DFT results

VFeNi2 (P4/mmm) by PET-OMat-S (machine-learned potential) -> atomic volume 11.3 Å³ per atom
Ca2CdPSb (Cmc21) by DFT (PBEsol) -> calculated min. direct gap 0.781 eV
RhFeBaO6 (#149) by DFT-LDA -> magnetic moment per atom 0.13 μB per atom
Zr3PO (#146), R3-ordered, unlike-pair fraction 62% by SevenNet-l3i5 (machine-learned potential) -> E_form -1.50 eV per atom
copper(I) azide (CuN3) (#141), under 4 GPa by r2SCAN+rVV10 -> atomic volume 10.2 Å³ per atom
Pt4NbS6Se4 (#156), uniaxial strain ∥ [11-20]: +1.6% by rev-vdW-DF2 -> calculated bandgap energy 0.00 eV
wurtzite beryllium oxide, uniaxial strain ∥ [1-100]: -2.4% by DFT (PBEsol) -> atomic volume 6.8 Å³ per atom [lab value: unstrained BeO (P63mc): volume = 6.90 Å³/atom (diffraction)]
TiHgCu2S2Se2 (#42) by SevenNet-0 (machine-learned potential) -> arithmetic mean of the Voigt and Reuss shear moduli 15.13 GPa, VRH-averaged elastic modulus E 41.58 GPa, polycrystalline Poisson's ratio ν (Hill average) 0.374, longitudinal sound speed in the polycrystalline material 3.679 km s⁻¹, transverse acoustic velocity v_T in polycrystalline form 1.651 km s⁻¹, θ_D from elastic constants 196.9 K